Simulation summary

| Formula | Space group | Case | Method | Remark | Result | expt. |
|---|---|---|---|---|---|---|
| Sr2AsBr | R-3m, rhombohedral | - | DFT-PBEsol | without LO-TO splitting | highest zone-center phonon 158 cm-1 | - |
| Pb3SnSe3Te | Amm2, orthorhombic | (001)-plane biaxial strain: -3% | CAM-B3LYP | doubtful: the run may have ended in a false, metastable or unconverged electronic or spin state | calculated smallest direct gap 0.867 eV | - |
| Ti3AuIn2 | P4/mmm, tetragonal | (001)-plane biaxial strain: +1.5% | DFT-r2SCAN | - | density of states within about 0.2 eV of the Fermi level 0.857 states/eV per atom; energy relative to the unstrained cell 3.808 meV/atom; mean in-plane stress, positive in tension 2.480 GPa | - |
| Sr3ScPt4 | P4/mmm | - | SevenNet-0 (machine-learned potential) | - | shear modulus (Hill average) 15.96 GPa; Young's modulus (Hill average) 43.85 GPa; elastic constant C11 71.97 GPa; elastic constant C12 48.99 GPa; elastic constant C13 46.75 GPa; elastic constant C33 95.12 GPa | - |
| K3Na2Br5 | I4/mmm | on the lattice of K3In2Br5 | GW (G₀W₀@r²SCAN) | - | calculated smallest direct gap 6.417 eV | - |
| Ba3Mg2Cu2Bi4 | P-3m1, trigonal | - | DFT-PBEsol | - | elastic constant C44 26.89 GPa; Poisson's ratio (Hill average) 0.241; longitudinal speed of sound in a polycrystal 3.243 km/s; transverse speed of sound in a polycrystal 1.895 km/s; elastic Debye temperature 198.8 K | - |
| alpha-SeO2 | - | under an applied pressure of 1.5 GPa | PET-OMat-S+D3(BJ) (machine-learned potential) | - | volume 14.3 Å³/atom | SeO2 (P42/mbc) at ambient pressure: volume 14.65 Å³/atom (173 K, diffraction) |
| orthorhombic-I HfO2 | Pbca, orthorhombic | +1.5% [001]/[010] shear strain | DFT-HSE06 | - | calculated smallest direct gap 6.179 eV | unstrained HfO2 (monoclinic, P21/c): smallest direct gap 5.61 eV (powder, 300 K, diffuse reflectance) |